{"formula": "TiVFe2", "sg": "#225", "xc": "DFT (r2SCAN)", "magnetic moment on the titanium atom [Bohr magnetons]": -0.81, "magnetic moment on the vanadium atom [Bohr magnetons]": -1.55, "magnetic moment on the iron atom [Bohr magnetons]": 2.23}
{"formula": "Mo3Fe8Ru", "sg": "#156", "xc": "DFT (r2SCAN)", "magnetic moment on the ruthenium atom [Bohr magnetons]": 1.00}
{"formula": "CrFeAs", "sg": "#216", "xc": "DFT (r2SCAN)", "magnetic moment on the chromium atom [Bohr magnetons]": 3.05, "magnetic moment on the iron atom [Bohr magnetons]": -2.31, "magnetic moment on the arsenic atom [Bohr magnetons]": -0.05, "experiment": "CrFeAs (P-62m): ordered moment = 0.89 μB (single crystal, for Cr, 2.5 K, single-crystal neutron diffraction); CrFeAs (hexagonal Fe2P type, P-62m): ordered moment = 0.1 μB (powder, for Fe, 4.2 K, Moessbauer spectroscopy)"}
{"formula": "RbAm2Cl8", "sg": "#12", "xc": "r2SCAN+rVV10", "magnetic moment on the americium atom [Bohr magnetons]": 5.58}
{"formula": "ScCo4Au", "sg": "#216", "xc": "DFT (r2SCAN)", "magnetic moment on the scandium atom [Bohr magnetons]": -0.39, "magnetic moment on the cobalt atom [Bohr magnetons]": 1.87}
{"formula": "PtU2S4", "sg": "Fdd2", "xc": "DFT (r2SCAN)", "magnetic moment on the platinum atom [Bohr magnetons]": -0.06, "magnetic moment on the uranium atom [Bohr magnetons]": 1.93}
{"formula": "Ce3Y5N8", "sg": "#166", "xc": "DFT (r2SCAN)", "magnetic moment on the cerium atom [Bohr magnetons]": 0.52}
{"formula": "NiRh2O6", "sg": "#162", "xc": "r2SCAN+U", "magnetic moment on the nickel atom [Bohr magnetons]": -1.56, "magnetic moment on the rhodium atom [Bohr magnetons]": 0.71, "magnetic moment on the oxygen atom [Bohr magnetons]": 0.29}